ordered ReS0.5Se1.5 (#187) / HSEsol / calculated band gap 0.00 eV
ordered Ga0.5Al0.5N (#156), P3m1 chemical order, 17% hetero-pairs / PET-OMat-S (machine-learned potential) / volume 11.2 Å³ per atom
Bi3SbS3Te3, 2D sheet, ε_biax = -2% in plane / PBE (remark: doubtful) / electron affinity 4.59 eV
Sn5C3 (#215) / MACE-MPA-0 (machine-learned potential) / shear modulus (Hill average) 31.29 GPa / Young's modulus (Hill average) 85.24 GPa / elastic constant C11 129.6 GPa / elastic constant C12 89.91 GPa / elastic constant C44 42.47 GPa / Poisson's ratio (Hill average) 0.362
SrMgHfZrO6 (#25), external pressure of 8 GPa / PBEsol / calculated band gap 2.87 eV
Ge2COS (#9), under biaxial strain of -1.5% in the (001) plane / MS2 / electron effective mass 0.36 electron masses
Pb4Ti2Sb2O13 (#44), under biaxial strain of +0.75% in the (100) plane / PBE (remark: doubtful) / hole mass (harmonic mean over directions) 0.948 m_e
KInOSe (#25), under uniaxial strain of +2.4% in the [100] direction / LAK / calculated band gap 0.00 eV
ZrNb7N8 (#12), biaxially strained by +2% in the (010) plane, cell otherwise fixed / r2SCAN / density of states within about 0.4 eV of the Fermi level 0.373 states/eV per atom
In2GaN3 (P3m1) / MACE-MPA-0 (machine-learned potential) / formation energy -0.08 eV per atom
tantalum diselenide (#12) / PET-OMAD-S (machine-learned potential) (remark: doubtful: it includes the strain energy of another functional's geometry) / formation energy -0.83 eV per atom
ordered Hg0.5Zn0.5Se0.5Te0.5 (#156) / PET-MAD-S 1.6 (machine-learned potential) / formation energy -0.45 eV per atom
BiNb2AsS4 (#164) / SCAN / density of states within about 0.2 eV of the Fermi level 0.262 states/eV per atom
AgCo2Ni (#139), at the lattice parameters of FeCo2Ni / PBE / magnetic moment 0.94 μB per atom
cubic antiperovskite Na3OCl, biaxially strained by +2% in the (001) plane, cell otherwise fixed / LDA / energy relative to the unstrained cell 4.013 meV/atom / mean in-plane stress, positive in tension 1.912 GPa
ordered Hf0.25Zr0.75O2 (#38), biaxially strained by -3% in the (001) plane, cell otherwise fixed / PBEsol / electron effective mass 0.83 electron masses
Y2PbTiO6 (R32) / r2SCAN / electron effective mass 2.46 electron masses
Ga4P3As (Pm) / PET-MAD-S 1.6+D3(BJ) (machine-learned potential) / elastic Debye temperature 393.4 K
ScBa2Cu3O7 (#47), external pressure of 8 GPa / HSEsol / calculated band gap 0.00 eV
CdCrSe2 (#160), under uniaxial strain of +2% in the [11-20] direction / SevenNet-0 (machine-learned potential) / energy relative to the unstrained cell 0.677 meV/atom / uniaxial stress, positive in tension 0.390 GPa
Si4Ge3Sn (Pm), +1.5% biaxial strain in the (100) plane, other dimensions held / PBE / energy relative to the unstrained cell 5.413 meV/atom / mean in-plane stress, positive in tension 2.488 GPa
K3NaCr2O8 (P-3m1), at 1.5 GPa / r2SCAN / volume 15.1 Å³ per atom; vs experimental value: K3NaCr2O8 (P-3m1) at ambient pressure: volume 15.96 Å³/atom (diffraction)
LaGdRu6Sn4 (#191) / PBEsol / density of states within about 0.4 eV of the Fermi level 1.127 states/eV per atom / spin polarisation near the Fermi level 4.60 % / largest spin moment on one atom 6.791 μB
Mo3ReS4Se4 (#156), under biaxial strain of +2% in the (0001) plane / PBE+D3(BJ) / strain normal to the (0001) plane -1.100 %
nordenskiöldine (CaB2SnO6), external pressure of 3 GPa / PBEsol / lowest optical phonon at the zone centre (negative if imaginary) 162.3 cm⁻¹ / mean electronic relative permittivity 3.333 / long-wavelength refractive index (mean over directions) 1.826 / birefringence (extraordinary less ordinary index) -0.143; vs experimental value: CaB2SnO6 (nordenskioldine, R-3) at ambient pressure: size of the birefringence 0.118; CaB2SnO6 (nordenskiöldine, dolomite type, R-3) at ambient pressure: refractive index 1.778 (at 589 nm, in the basal plane, natural mineral)
CoNi7Al8 (#47) / PBE / density of states within about 0.4 eV of the Fermi level 0.467 states/eV per atom / spin polarisation near the Fermi level -2.54 % / largest spin moment on one atom 0.511 μB
InAl2P2As (#44) / GFN1-xTB (tight binding) / bulk modulus 67 GPa
TaW (#65), under uniaxial strain of +1.5% in the [100] direction / PBEsol / lowest optical phonon at the zone centre (negative if imaginary) 140.4 cm⁻¹
Si2GeO6 (#21), under biaxial strain of +3% in the (100) plane / PBEsol / lattice constant a 5.019 Å / lattice constant b 9.356 Å / lattice constant c 5.866 Å / density 2.711 g/cm³ / mean distance to the nearest neighbour 1.649 Å / strain normal to the (100) plane -2.970 %
Y3Sc4N7 (#8), under biaxial strain of -1% in the (001) plane / PBE / volume 12.7 Å³ per atom
W2Si3C5 (#119), under biaxial strain of -1% in the (001) plane / PET-OMAD-S (machine-learned potential) / energy relative to the unstrained cell 2.088 meV/atom / mean in-plane stress, positive in tension -3.036 GPa
Ga3P2As (#156) / LDA+SOC / hole mass (harmonic mean over directions) 0.151 m_e